* LiAuHg4In2S8 [Pm, monoclinic]: DFT (PBEsol) mean electron mass 0.20 m_e
* Nb6CN2 [P-31m, trigonal], (10-10) face, 9.2 Å film: rev-vdW-DF2 work function 3.88 eV
* LaAgSeTe [R-3m, rhombohedral]: DFT-LDA hole mass (harmonic mean over directions) 0.712 m_e
* hexagonal YInO3 [P63cm, hexagonal], copper atom occupying an indium lattice site (Cu_In), 1 in 6: HSE06 hybrid DFT theoretical widest gap near the Fermi level 2.139 eV, theoretical gap between filled and empty levels 2.139 eV; vs experimental value: undoped YInO3 (P63cm): band gap = 3.8 eV (powder, diffuse reflectance edge)
* InGeTe3 [P-31m, trigonal]: rev-vdW-DF2 bulk modulus 25 GPa
* Pt5Pd3 [R-3m, rhombohedral], gold atom occupying a palladium lattice site (Au_Pd), 1 in 12: HSE06 hybrid DFT (remark: doubtful: it includes the strain energy of another functional's geometry) substitution energy 0.19 eV
* ZrPt2Se4Te2 [Cm, monoclinic]: DFT-LDA (remark: doubtful: it includes the strain energy of another functional's geometry) energy of formation -0.62 eV/atom
* RbNbCl6 [R-3], (11-20) surface, 14.1 Å film: HSE06 hybrid DFT theoretical band gap 3.38 eV